HgO (P3221): theory against experiment

Lattice constant c: calculated: HSE06+D3 8.852 Å; PBE+D3(BJ) 8.812 Å; r2SCAN+D3(BJ) 8.76 Å; DFT (PBEsol) 8.743 Å; r2SCAN+rVV10 8.731 Å | experiment: 8.681 Å (diffraction)
Lattice constant a: calculated: r2SCAN+rVV10 3.567 Å; DFT (PBEsol) 3.614 Å; r2SCAN+D3(BJ) 3.588 Å; PBE+D3(BJ) 3.649 Å; HSE06+D3 3.674 Å | experiment: 3.577 Å (trigonal)
Formation energy: calculated: r2SCAN+D4 -0.43 eV/atom; r2SCAN+rVV10 -0.445 eV/atom; revPBE+D3(BJ) -0.274 eV/atom; DFT (LDA) -0.704 eV/atom; PBE+D3(BJ) -0.343 eV/atom; r2SCAN+D3(BJ) -0.404 eV/atom; optPBE-vdW -0.383 eV/atom; RPA@r2SCAN -0.401 eV/atom; MACE-MPA-0+D3(BJ) (machine-learned potential) -0.464 eV/atom; vdW-DF-C09 -0.788 eV/atom; HSE06+D3 -0.289 eV/atom; rev-vdW-DF2 -0.396 eV/atom; PBE+D4 -0.326 eV/atom | experiment: -21.4 kcal/mol, or -0.464 eV/atom (formation enthalpy, hexagonal, 298 K)
Density: calculated: HSE06+D3 10.42 g/cm³; r2SCAN+D3(BJ) 11.09 g/cm³; rev-vdW-DF2 10.81 g/cm³; r2SCAN+rVV10 11.21 g/cm³; DFT (PBEsol) 10.91 g/cm³; PBE+D3(BJ) 10.61 g/cm³; r2SCAN+D4 10.97 g/cm³ | experiment: 11.14 g/cm³ (trigonal)